Calculations on tetragonal In4AlP2As3 (I-4m2) with HSEsol yield a calculated lowest direct bandgap of 1.125 eV.
Calculations on trigonal Li5AgCl6 (P-3m1) ([1-100] axis strained uniaxially by -4.5%) with HSE06@PBE yield a calculated lowest direct bandgap of 4.991 eV.
Calculations on a sheet of MgAl2H8 (+0.5% biaxial strain in its plane) with DFT-PBEsol yield an electron affinity of 3.3 eV.
With DFT (LDA), we obtain for MnPtCo6 (P4/mmm) (on the lattice of MnFeCo6) a spin polarization near the Fermi level of -7.15 %.
With rev-vdW-DF2, we obtain for monoclinic ordered MoTe1.75S0.25 (Cm) ((001)-plane biaxial strain: +3%) a longest S–neighbour distance in the first coordination sphere of 2.469 Å and an out-of-plane strain normal to (001) of -1.189 %.
Calculations on tetragonal TiTa4Ru5 (P4/mmm) with DFT-PBEsol yield a density of states within about 0.2 eV of the Fermi energy of 0.879 states/eV per atom.
With PW91, we obtain for B2 TiAu (Pm-3m) a density of states within about 0.2 eV of the Fermi energy of 1.144 states/eV per atom, an average vF of 2.726 10⁵ m/s, a spin polarization near the Fermi level of 25.20 % and a largest local magnetic moment (spin contribution) of 0.630 μB. When TiAu (orthorhombic Pmma) is measured, the ordered moment is 0.15 μB (for Ti, neutron diffraction).
Calculations on CuV2O6 (P-1) (+1.5% biaxial strain in the (010) plane) with DFT-PBE yield a total magnetic moment per atom of 0.1 Bohr magnetons per atom.